First-principles data

[HSE] tetragonal LaYAu4(110) slab in P4/mmm, 10.6 Å thin film: computed bandgap energy = 0.00 eV
[r2SCAN+SOC] Ir in P63/mmc, (0001) surface, 15.5 Å film: computed bandgap energy = 0.00 eV [experiment: bulk Ir (fcc, Fm-3m): band gap 0 eV (a metal, no gap)]
[HSE] Co4PdAl5 in P4/mmm: computed bandgap energy = 0.00 eV
[r2SCAN+D3(BJ)] tetragonal LaPd4Sn6(001) slab in I-42m, 10.0 Å thin film: computed bandgap energy = 0.00 eV
[GGA-PBEsol] monoclinic Au2GaTe3 in Cc: computed bandgap energy = 0.00 eV
[GGA-PBEsol] hexagonal La6CuAuAl6Si4 in P-62m: computed bandgap energy = 0.00 eV
[HSE] triclinic Cd4As3P5 in P1: computed bandgap energy = 1.99 eV
[Hartree-Fock] Cd3Zn2SeS4 in Cm: computed bandgap energy = 8.02 eV
[rMGGAC] hexagonal Au2Bi3(0001) slab in P6_3/mmc, 6.7 Å thin film: computed bandgap energy = 0.00 eV
[vdW-DF-cx] ilmenite-type MgGeO3 in R-3, (10-11) surface, 4.1 Å film: computed bandgap energy = 2.78 eV [experiment: bulk MgGeO3 (Pbca): optical gap 5.68 eV (polycrystal, 295 K, diffuse reflectance)]
[GGA-PBEsol] rhombohedral CrZrCN(11-20) slab in R3m, 4.7 Å thin film (remark: not the ground state): computed bandgap energy = 0.00 eV
[GGA-PBEsol] rhombohedral Pt2CuIn4(10-11) slab in R-3m, 7.4 Å thin film: computed bandgap energy = 0.00 eV